## Ca3Ag3PAs2 (P-6), -1.2% biaxial strain in the (0001) plane
r²SCAN+D3(BJ)-ATM results
average volume per atom: 20.2 Å³/atom

## InGaPAs (Pmm2), (001)-plane biaxial strain: -1.5%
GGA-PBE results
minimum optical phonon frequency ω_min at the Γ point (imaginary modes negative): 64.83 cm-1

## CoAg (P-6m2)
MACE-MPA-0 (machine-learned potential) results
remark: without LO-TO splitting
highest optical phonon frequency at Γ: 189 cm-1

## PtS2 (P-3m1), under uniaxial strain of +1.6% in the [1-100] direction
r²SCAN+rVV10 results
remark: doubtful: it relaxed to a cell whose proportions differ from the given one's by over 8%; without LO-TO splitting
highest optical phonon frequency at Γ: 341 cm-1
experiment: PtS2 (P-3m1): highest zone-centre phonon 343 cm⁻¹ (film, Raman)

## ZrTaSi2 (Pmmm)
GGA-PBEsol results
D_calc: 8.293 g/cc
average nearest-neighbor distance: 2.652 Å
lattice parameter a: 3.715 Å
b-axis lattice constant: 3.785 Å
lattice parameter c: 4.676 Å
Zr-site bond length averaged over the 12 nearest neighbours: 2.882 Å

## CsCl-type TlI (Pm-3m)
GGA-PBE results
average electronic part of the relative permittivity: 6.590
experiment: TlI (Cmcm): electronic permittivity 7.7 (square of refractive index, labelled sodium D line)

## WSeTe (R3m)
rev-vdW-DF2 results
remark: without LO-TO splitting
highest optical phonon frequency at Γ: 271 cm-1

## MnTiPSb (P3m1), under an applied pressure of 2 GPa
GGA-PBEsol results
net spin moment: 0.68 μB per atom

## InGaSe2 (I222), (001)-plane biaxial strain: -0.75%
r²SCAN results
energy difference ΔE with respect to the unstrained lattice: 0.703 meV per atom
average in-plane stress (σ_xx + σ_yy)/2 (tensile > 0): -0.518 GPa

## MgMn4O8 (R-3m), ferromagnetic (11-20) sheets with alternating magnetization
GGA-PBEsol results
net spin moment: 0.13 μB per atom

## CsNiCl3-type CsCdBr3
GGA-PBE results
theoretical direct gap E_g,dir: 2.916 eV
experiment: optical gap 4.1 eV (experimental value quoted from earlier work)

## ZrTaC2 (P4/mmm), (001)-plane biaxial strain: +0.8%
GGA-PBE results
lattice parameter a: 3.271 Å
lattice parameter c: 4.549 Å
D_calc: 10.11 g/cc
average nearest-neighbor distance: 2.275 Å
shortest Ta–X distance (X in the first shell): 2.275 Å
first-shell Ta bond distance (max.): 2.313 Å

## Sr2ZrRuO6 (P4/mmm)
GGA-PBE results
ΔH_f: -2.52 eV per atom

## RbSnBr3 (Pm-3m), (111)-plane biaxial strain: +0.5%
PBE+D3(BJ)+SOC results
remark: doubtful: the gap is so narrow that the bands may be inverted
effective mass of electrons: 0.06 m_e

## InI, sheet
LDA results
theoretical direct gap E_g,dir: 1.968 eV

## ScInO3 (R3c)
GGA-PBE results
average volume per atom: 12.5 Å³/atom

## Si2CN4 (Aea2)
GGA-PBEsol results
average volume per atom: 13.4 Å³/atom

## Sb2AsPO10 (C2), -0.75% uniaxial strain along [001]
PET-OMAD-S (machine-learned potential) results
energy difference ΔE with respect to the unstrained lattice: 0.490 meV per atom
axial stress under uniaxial loading (tensile positive): -1.608 GPa

## B2NP (P-6m2)
r²SCAN+rVV10 results
effective mass of electrons: 0.12 m_e

## NbTi2Al6 (C222)
SCAN results
average volume per atom: 16.6 Å³/atom

## fcc Co
LDA results
mean density of states in a window of roughly ±0.2 eV centred on E_F: 1.224 states/eV per atom
average Fermi velocity: 3.555 10⁵ m/s
near-E_F spin polarization: -72.76 %
largest local spin magnetic moment μ_spin: 1.642 μ_B
experiment: Co (cubic close-packed (fcc), nanocrystalline, Fm-3m): ordered moment 1.8 μB (film, 21.6 nm, for Co, 300 K, SQUID magnetometry)

## hcp Re (P63/mmc)
LDA+SOC results
mean density of states in a window of roughly ±0.2 eV centred on E_F: 0.783 states/eV per atom
average Fermi velocity: 5.135 10⁵ m/s

## InGaN2 (P3m1), under uniaxial strain of +1.5% in the [1-100] direction
PET-MAD-S 1.6 (machine-learned potential) results
average volume per atom: 13.5 Å³/atom

## ZrTiSiGe (Pm)
PET-OMAD-S (machine-learned potential) results
minimum optical phonon frequency ω_min at the Γ point (imaginary modes negative): 121.2 cm-1

## Mo2Se3Te (P3m1), -0.5% biaxial strain in the (0001) plane
PBE0@PBE results
theoretical direct gap E_g,dir: 2.426 eV
experiment: Mo2Se3Te (alloy, P63/mmc): optical gap 1.42 eV (1 layer, photoluminescence peak)

## Si2GeO6 (C222), (100)-plane biaxial strain: +3%
GGA-PBEsol results
theoretical direct gap E_g,dir: 4.075 eV

## Cd5S2Se2Te (I-4m2), under uniaxial strain of -1.5% in the [001] direction
r²SCANh results
theoretical direct gap E_g,dir: 1.554 eV

## In2Ga3AlAs6 (P1)
PBE0@PBE results
theoretical direct gap E_g,dir: 1.528 eV

## TiSiC2 (P3m1)
SCAN results
ΔH_f: -0.23 eV per atom

## WC-type VC, (0001)-plane biaxial strain: +1%
GGA-PBEsol results
average volume per atom: 9.2 Å³/atom
experiment: unstrained VC (Fm-3m): volume 9.14 Å³/atom (diffraction)

## Sr3V2O8 (R-3m), -1.2% uniaxial strain along [0001]
r²SCAN results
energy difference ΔE with respect to the unstrained lattice: 1.066 meV per atom
axial stress under uniaxial loading (tensile positive): -2.038 GPa

## TmFe2In (Fm-3m)
PET-OMat-S (machine-learned potential) results
average volume per atom: 17.2 Å³/atom